| crystal | space group | case | method | remark | result | measured |
|---|---|---|---|---|---|---|
| tetragonal MnO2 | P4_2nm, no. 102 | - | PBE | - | lattice parameter along the a axis 4.438 Å; c-axis length 2.870 Å; ρ_calc 5.106 g cm⁻³; average distance from each atom to its closest neighbor 1.870 Å | MnO2 (pyrolusite, P42/mnm): density = 5 g/cm³ |
| monoclinic Pd2Ni2GeSi3 | Pm, no. 6 | +1.5% uniaxial deformation along [001] | PBE | - | average volume per atom 14 Å3/atom | - |
| In2GaAlO6 | P-6m2 | -0.75% biaxial strain in the (0001) plane | PBEsol | doubtful | reciprocal of the direction-averaged inverse hole effective mass 1.975 m_e | - |
| NbSF2 | P4/mmm | - | PBEsol | - | C13 22.98 GPa; C33 350.6 GPa; C44 27.37 GPa; ν_VRH 0.316; polycrystalline longitudinal sound velocity 6.971 km s⁻¹; vt (polycrystal) 3.613 km s⁻¹ | - |
| hexagonal TlGaTe2 | P-6m2, no. 187 | - | PBE+D3(BJ) | - | density of states within about 0.2 eV of the Fermi energy 0.104 states/eV per atom | - |
| hexagonal BiSb | P6_3mc, no. 186 | - | AM05 | doubtful | density of states within about 0.2 eV of the Fermi energy 0.239 states/eV per atom; average vF 3.213 10⁵ m/s | - |
| trigonal In2AlAs2Sb | P3m1, no. 156 | - | PBE | - | computed VBM–CBM gap 0.0 eV | - |
| Hf3SnO8 | P-43m | at 2.5 GPa | LDA | - | average volume per atom 11 Å3/atom | - |
| hexagonal InCuSn2 | P-6m2, no. 187 | - | TPSS | - | density of states within about 0.2 eV of the Fermi energy 0.470 states/eV per atom | - |
| Sc5AlN6 | Cm | - | PBEsol | - | electron band mass 0.41 m_e | - |
| Y3ScCu4 | Im-3m | +0.5% biaxial strain in the (111) plane | PBEsol | - | density of states within about 0.2 eV of the Fermi energy 0.639 states/eV per atom; elastic strain energy 0.395 meV/atom; average in-plane stress (tensile positive) 0.739 GPa | - |
| MoS2 | - | sheet, +2% uniaxial strain along a shortest lattice vector | HSE06 | - | E_vac − E_CBM 4.3 eV | - |
| orthorhombic Ag5PdSn2 | Pmm2, no. 25 | - | PBE | - | average volume per atom 19 Å3/atom | - |
| orthorhombic Ge2Si3 | Imm2, no. 44 | - | GFN1-xTB (tight binding) | - | average volume per atom 23 Å3/atom | - |
| monoclinic In3Al2As5 | Cm, no. 8 | under biaxial strain of +1.5% in the (100) plane | MACE-MPA-0+D3(BJ) (machine-learned potential) | - | average volume per atom 26 Å3/atom | - |
| tetragonal La3Ti2N3O4 | I-4m2, no. 119 | - | LAK | - | electron band mass 0.55 m_e | - |
| RbLuS2 | R-3m | - | LDA | - | reciprocal of the direction-averaged inverse hole effective mass 0.478 m_e | - |
| antifluorite Mg2Ge | Fm-3m | on the lattice of Mg2Si | r2SCAN | doubtful | K0 60 GPa | unstrained Mg2Ge (Fm-3m): bulk modulus = 54.6 GPa (single crystal, from measured single-crystal elastic constants) |
| hexagonal CaZrNi10 | P6/mmm, no. 191 | - | PET-OMat-S (machine-learned potential) | - | C44 72.71 GPa | - |
| hexagonal KCaCO3F | P-6m2, no. 187 | under biaxial strain of +1% in the (0001) plane | vdW-DF-cx | - | electron band mass 0.60 m_e | - |
| HfZrBi2Br2 | - | two-dimensional crystal | PBE | - | E_f -0.6 eV atom⁻¹ | - |
| orthorhombic Hf2Ti3N5 | Immm, no. 71 | +3% (010) biaxial strain, out-of-plane dimension fixed | PBEsol | - | average distance from each atom to its closest neighbor 2.167 Å; shortest Hf–neighbor distance in the first coordination shell 2.175 Å; maximum distance from Hf to its first-shell neighbors 2.297 Å | - |
| orthorhombic AgCuS | Cmcm, no. 63 | - | HSEsol | - | computed direct band gap 1.065 eV | AgCuS (room-temperature orthorhombic (beta), Cmc21): band gap = 0.9 eV (optical diffuse reflectance) |
| cubic Cu2SnO4 | Fd-3m, no. 227 | - | MACE-MPA-0 (machine-learned potential) | - | E_f -1.0 eV atom⁻¹ | - |
| trigonal MgAgFeF6 | P321, no. 150 | - | PBE+U | - | average volume per atom 13 Å3/atom | - |
| theta-TaN | P-6m2 | +2.4% biaxial strain in the (0001) plane, other dimensions held | PBEsol | - | min. optical phonon freq. at Γ (imag. as negative) 493.8 1/cm | - |
| NaNO2 | Imm2 | -0.8% uniaxial strain along [010] | PBEsol | - | maximum distance from N to its first-shell neighbors 1.262 Å; average transverse strain 0.294 % | - |
| NaCl-type ScS | - | under biaxial strain of +1.5% in the (111) plane | PBE | - | density of states within about 0.2 eV of the Fermi energy 0.549 states/eV per atom; average vF 6.950 10⁵ m/s; elastic strain energy 3.099 meV/atom; average in-plane stress (tensile positive) 2.010 GPa | - |
| rhombohedral Hf8O13 | R-3, no. 148 | under biaxial strain of +1.6% in the (10-10) plane | PBE | doubtful | electron band mass 0.49 m_e | - |
| orthorhombic TiSiO4 | Cmmm, no. 65 | +1% (001) biaxial strain, out-of-plane dimension fixed | PBE | - | electron band mass 0.81 m_e | - |
| NaCl-type GaN | - | under biaxial strain of -1.5% in the (001) plane | SevenNet-0+D3(BJ) (machine-learned potential) | - | elastic strain energy 3.405 meV/atom; average in-plane stress (tensile positive) -3.890 GPa | - |
| tetragonal Pb4TiRuTa2O12 | I4/mmm, no. 139 | - | PBEsol | - | ρ_calc 10.03 g cm⁻³; average distance from each atom to its closest neighbor 2.107 Å; lattice parameter along the a axis 5.632 Å; c-axis length 16.00 Å; mean distance d_avg of the 6 nearest atoms from the Ti site 1.971 Å | - |